ZrNiCdAl (P-6m2) by SevenNet-0 (machine-learned potential) (remark: without LO-TO splitting) -> highest zone-center phonon 302 cm-1
Ga3BP4 (P-4m2), +1.5% isotropic strain within the (001) plane by r2SCAN (remark: without LO-TO splitting) -> highest zone-center phonon 634 cm-1
AlBP2 (R3m), external pressure of 4 GPa by r2SCAN (remark: without LO-TO splitting) -> highest zone-center phonon 732 cm-1
In5AlP4As2 (P3m1), on the lattice of In5AlP4Sb2 by r2SCAN (remark: without LO-TO splitting) -> highest zone-center phonon 400 cm-1
W8SiGe3 (P422) by PBEsol (remark: without LO-TO splitting) -> highest zone-center phonon 445 cm-1
HfZrCSe (R3m) by PBEsol (remark: without LO-TO splitting) -> highest zone-center phonon 573 cm-1
La6Pb3O2 (I4/mmm) by r2SCAN (remark: without LO-TO splitting) -> highest zone-center phonon 280 cm-1
BaCu2Al (R-3m) by PET-MAD-S 1.6 (machine-learned potential) (remark: without LO-TO splitting) -> highest zone-center phonon 304 cm-1
SrMgSb (I4/mmm), lattice parameters set to CaMgSb values by PET-OMat-S (machine-learned potential) (remark: without LO-TO splitting) -> highest zone-center phonon 250 cm-1
ZrMnCoGe (F-43m) by SevenNet-0 (machine-learned potential) (remark: without LO-TO splitting) -> highest zone-center phonon 202 cm-1
Nb2ZnC (P6_3/mmc), +2% isotropic strain within the (10-10) plane by PBEsol (remark: without LO-TO splitting) -> highest zone-center phonon 677 cm-1
InAlN2 (P3m1) by PET-OMAD-S (machine-learned potential) (remark: without LO-TO splitting) -> highest zone-center phonon 702 cm-1
Ag2HgSbTe4 (I-42m) by PET-OMAD-S (machine-learned potential) (remark: without LO-TO splitting) -> highest zone-center phonon 154 cm-1
epsilon-FeSi-type nickel monosilicide by PET-OMAD-S (machine-learned potential) (remark: without LO-TO splitting) -> highest zone-center phonon 380 cm-1 [experiment: NiSi (Pnma): highest zone-centre phonon = 398 cm⁻¹ (film, Raman scattering at room temperature)]
Cd3Sn3Se2Te4 (C2/m) by r2SCAN (remark: without LO-TO splitting) -> highest zone-center phonon 132 cm-1
MnRh (Pm-3m), +2.4% biaxial strain in the (110) plane, other dimensions held by CHGNet 0.3.0 (machine-learned potential) (remark: without LO-TO splitting) -> highest zone-center phonon 110 cm-1